| crystal | symmetry | system | method | remark | volume [Å³ per atom] | observed |
|---|---|---|---|---|---|---|
| SrCaCu2O4 | P4/mmm | -3% biaxial strain in the (110) plane | PET-OMat-S (machine-learned potential) | - | 12.2 | - |
| ordered AlP<sub>0.8</sub>As<sub>0.2</sub> | I-4 | -2.4% strain applied along the [001] axis | PBE+D3(BJ) | - | 20.6 | - |
| NiO | P42/mmc | -2% uniaxial strain along [100] | PBE | - | 9.9 | unstrained NiO (Fm-3m): volume = 9.08 Å³/atom (diffraction) |
| CaMgCrO<sub>4</sub> | Fmm2 | - | PBEsol | not the ground state | 10.9 | - |
| KCoNiIn<sub>9</sub> | P-6m2 | -2.4% (10-10) biaxial strain | PBE | - | 24.0 | - |
| ordered Ge<sub>0.125</sub>Si<sub>0.875</sub>C | P3m1 | +2% strain applied along the [0001] axis | PET-OMAD-S+D3(BJ) (machine-learned potential) | - | 10.5 | - |
| CSi<sub>11</sub> | C2 | - | PET-OMat-S (machine-learned potential) | - | 18.3 | - |
| ordered InP<sub>0.5</sub>As<sub>0.5</sub> | P-4m2 | +1% (100) biaxial strain | LDA | - | 26.5 | - |
| LiLaMo2O8 | I-4 | at 8 GPa | PBE | - | 12.4 | - |
| In<sub>3</sub>ScO<sub>6</sub> | R32 | - | MACE-MPA-0 (machine-learned potential) | - | 12.9 | - |
| ordered MnS<sub>0.5</sub>Se<sub>0.5</sub> | P3m1 | -0.8% (10-10) biaxial strain | PBEsol | not the ground state | 22.8 | - |
| YScIn<sub>2</sub>N<sub>4</sub> | P-1 | - | SevenNet-l3i5 (machine-learned potential) | - | 13.1 | - |
| Pb<sub>4</sub>S<sub>2</sub>SeTe | Pmm2 | - | rev-vdW-DF2 | - | 28.9 | - |
| Al2PAs | P3m1 | - | PBE | - | 22.2 | - |
| δ-niobium mononitride | - | - | PBEsol | - | 10.5 | volume = 10.57 Å³/atom (diffraction) |
| B20 RuGe | P213 | - | PBE | - | 14.6 | - |
| La<sub>2</sub>YSc<sub>3</sub>O<sub>9</sub> | P3m1 | - | MACE-MPA-0 (machine-learned potential) | - | 13.4 | - |
| Sc<sub>3</sub>YIn<sub>2</sub>Ga<sub>3</sub>N<sub>9</sub> | P31m | -1% strain applied along the [1-100] axis | PET-MAD-S 1.6 (machine-learned potential) | - | 11.2 | - |
| InIr | Pm-3m | - | PET-OMat-S (machine-learned potential) | - | 17.2 | - |
| ordered V<sub>5</sub>Sn<sub>1.5</sub>Si<sub>1.5</sub> | P-62m | - | SevenNet-0 (machine-learned potential) | - | 15.2 | - |
| Cd<sub>4</sub>ZnHgTe<sub>6</sub> | Pm | +0.75% strain applied along the [010] axis | PET-OMat-S (machine-learned potential) | - | 35.3 | - |
| PtNi<sub>4</sub>Si<sub>10</sub> | R-3m | - | SevenNet-0 (machine-learned potential) | - | 13.9 | - |
| AlF<sub>3</sub> (aluminum trifluoride) | Pm-3m | +3% strain applied along the [001] axis | SCAN | - | 11.8 | unstrained AlF3 (R-3c): volume = 10.92 Å³/atom (diffraction) |
| silicon-III | - | pressurized to 3 GPa | PET-MAD-S 1.6 (machine-learned potential) | - | 17.8 | Si (Ia-3) at ambient pressure: volume = 18.26 Å³/atom (diffraction) |
| ordered Hf<sub>0.25</sub>Ti<sub>0.75</sub>O<sub>2</sub> | Fmm2 | pressurized to 3 GPa | PBE | - | 25.7 | - |
| Sr<sub>2</sub>ZrSnO<sub>6</sub> | I4/m | -1.6% (100) biaxial strain | MACE-MPA-0 (machine-learned potential) | - | 13.8 | - |
| B2 TiRu | - | +0.8% (110) biaxial strain | PBE | - | 14.7 | unstrained TiRu (Pm-3m): volume = 14.47 Å³/atom (diffraction) |
| shandite Ni<sub>3</sub>Sn<sub>2</sub>S<sub>2</sub> | - | +2% (11-20) biaxial strain | vdW-DF2 | - | 20.2 | unstrained Ni3Sn2S2 (R-3m): volume = 16.25 Å³/atom (diffraction) |
| hexagonal barium titanium sulfide | P6<sub>3</sub>/mmc | - | r2SCAN | - | 23.3 | volume = 22.92 Å³/atom (diffraction) |
| ceria (CeO2) | Fm-3m | -0.5% biaxial strain in the (001) plane | PBEsol | - | 13.0 | unstrained CeO2 (Fm-3m): volume = 13.20 Å³/atom (diffraction) |
| ScPb<sub>2</sub>SbO<sub>6</sub> | P4/mmm | +2.4% (100) biaxial strain | r2SCAN+rVV10 | - | 13.7 | - |
| NiCuAl<sub>3</sub> | P3m1 | - | BLYP | - | 14.9 | - |